DFT results

gallium aluminum phosphide (Ga$_2$AlP$_3$) [P3m1, No. 156], -1% biaxial strain in the (0001) plane by GW (G₀W₀@LDA) => computed E$_g$ 2.1 eV
zirconium titanate [Pmma, No. 51], -4.5% biaxial strain in the (001) plane, other dimensions held by PBE => computed E$_g$ 2.3 eV; vs experimental value: unstrained ZrTiO4 (alloy, Pbcn): band gap = 3.65 eV (diffuse reflectance at room temperature)